At the PBEsol level, MgV2S6 in C2/m (+1.5% biaxial strain in the (001) plane) shows a volume per atom of 22.5 A^3/atom.
At the WC level, NiCu2In in P4/mmm shows an electronic density of states near the Fermi level (within about 0.2 eV) of 0.483 states/eV per atom and an average electron speed at the Fermi level of 5.980 10⁵ m/s.
At the rVV10 level, VCu3 in Pm-3m shows an electronic density of states near the Fermi level (within about 0.2 eV) of 0.702 states/eV per atom, an average electron speed at the Fermi level of 3.478 10⁵ m/s, a spin polarisation in the vicinity of the Fermi level of -7.41 % and a maximum local spin moment of 2.153 μB.
At the MGGAC level, BeCdZn₂Se₄ in R3m shows an average electron effective mass of 0.20 m_e.
At the PET-OMAD-S (machine-learned potential) level, Hf₂NbGe in P4/mmm shows an elastic tensor component C44 of 60.85 GPa, a ν (Hill average) of 0.326, a longitudinal sound speed in the polycrystalline material of 4.052 km/s, a speed of sound (shear waves, polycrystal) of 2.061 km/s and a Debye temperature from elastic constants of 259.6 K.
According to r2SCAN, Be₃MgTe₄ in P4̄3m has a calculated VBM–CBM gap of 2.53 eV.
According to r2SCAN, La₂Al₂Se₃S in Cm has an average electron effective mass of 0.45 m_e.
According to MACE-MPA-0 (machine-learned potential), MgScIrSn in F4̄3m has an elastic tensor component C11 of 118.0 GPa, an elastic tensor component C12 of 121.3 GPa and an elastic tensor component C44 of 70.11 GPa.
In the lab, BiSBr (Pnma) shows a smallest direct gap of 2.03 eV (film, photothermal deflection spectroscopy). At the evGW@r2SCAN level, BiSBr (bismuth sulfobromide) in P2₁/m (-0.8% biaxial strain in the (100) plane) shows a calculated lowest direct band-gap energy E_dir of 3.151 eV.
At the HSE06 level, LuIn₂Ga₂N₅ in Imm2 shows a calculated lowest direct band-gap energy E_dir of 1.774 eV and a reciprocal of the direction-averaged inverse hole effective mass of 0.627 m_e.
According to r2SCAN, GaAl3N4 in P-4m2 has a unit-cell parameter a of 3.115 Å, a lattice parameter c of 8.787 Å, a density of 4.025 g/cm^3, an average distance from each atom to its closest neighbor of 1.898 Å, a shortest Ga nearest-neighbour distance of 1.946 Å and a longest Ga–neighbour distance in the first coordination sphere of 1.946 Å.
According to r2SCAN+rVV10, Ca₂Cu₃ in Immm has a formation energy of -0.08 eV atom⁻¹.
According to PBEsol, Pb5ZnSe6 in C2/m (remark: without LO-TO splitting) has a top zone-centre optical mode of 156 cm-1.
According to DSH+SOC, Rb3NaAuICl2 in Pm has a calculated VBM–CBM gap of 4.59 eV.
According to PBEsol, GeSi₉C₂ in Pmm2 (+2.4% uniaxial strain along [100]) has a frequency of the lowest Γ-point optical mode (negative values denote imaginary frequencies) of 79.04 cm-1.
According to LDA, ScNi₄Ga in Cmmm (remark: without LO-TO splitting) has a top zone-centre optical mode of 387 cm-1.
According to OFR2, TaW3Mo4 in Pmmm (+1.5% biaxial strain in the (100) plane) has an electronic density of states near the Fermi level (within about 0.2 eV) of 0.540 states/eV per atom.
According to HSE06, SnZrSi₂O₇ in C2 has a calculated VBM–CBM gap of 4.19 eV.
At the PBEsol level, MgZnTl₂F₆ in Fm3̄m shows a volume per atom of 13.7 A^3/atom.
At the rVV10 level, SbRh₃ in Pm3̄m (remark: without LO-TO splitting) shows a top zone-centre optical mode of 215 cm-1.
According to r2SCAN, MgRhF₆ in R3̄ has a density of 4.103 g/cm^3, an average distance from each atom to its closest neighbor of 1.923 Å, a lattice parameter c of 13.55 Å and an average of the 6 shortest interatomic distances from the Mg site of 1.985 Å.
Measurements on unstrained CaSnO3 (R-3) find a volume of 13.29 Å³/atom (diffraction). According to r2SCAN, CaSnO₃ (calcium stannate) in R3̄ (-1% biaxial strain in the (0001) plane) has a volume per atom of 13.2 A^3/atom.
At the r2SCAN level, Al₈PAs₇ in R3m shows an average electron effective mass of 0.32 m_e.
At the PBEsol level, Pt5Tl in Cmmm shows a Debye temperature from elastic constants of 203.9 K.
At the PBEsol level, NaAuSe in F4̄3m shows a formation energy of -0.38 eV atom⁻¹.
At the MACE-MPA-0 (machine-learned potential) level, Cd₂Mg₂SSe₃ in P3m1 (remark: without LO-TO splitting) shows a top zone-centre optical mode of 335 cm-1.
At the SCAN+rVV10 level, LiZnBiF₆ in P3 shows a formation energy of -2.66 eV atom⁻¹.
According to PET-OMAD-S (machine-learned potential), W5Mo4 in I4/mmm (-1% biaxial strain in the (100) plane) has a frequency of the lowest Γ-point optical mode (negative values denote imaginary frequencies) of 120.0 cm-1.
According to SevenNet-l3i5 (machine-learned potential), HfTaNbC₃ in I4mm (remark: without LO-TO splitting) has a top zone-centre optical mode of 654 cm-1.
At the optB86b-vdW+U+SOC level, La₂B in R3̄m shows an electronic density of states near the Fermi level (within about 0.2 eV) of 1.055 states/eV per atom.
According to optB88-vdW, HfTiGe in Ima2 has a formation energy of -0.54 eV atom⁻¹.
According to PBEsol, Cu2InAlSeS3 in P1 (remark: doubtful) has a one-third of the trace of the high-frequency dielectric tensor of 8.929 and a long-wavelength index of refraction (isotropic average) of 2.988.